Computed values

With WC, we obtain for MgZn2S3 (I-4m2) a cell volume per atom of 20.7 Å³/atom. Experimentally, MoB2 (P6/mmm) has a volume of 8.14 Å³/atom (diffraction). Calculations on alpha-MoB2 with rev-vdW-DF2 yield a cell volume per atom of 8.8 Å³/atom. As measured, TaN (P-6m2) at ambient pressure has a volume of 10.78 Å³/atom (diffraction). Calculations on WC-type TaN (external pressure of 6 GPa) with PET-MAD-S 1.6 (machine-learned potential) yield a cell volume per atom of 10.5 Å³/atom. When MgH2 (P42/mnm) is measured, the volume is 10.27 Å³/atom (diffraction). Calculations on alpha-MgH2 (P4_2/mnm) with DFT-PBE yield a cell volume per atom of 10.2 Å³/atom.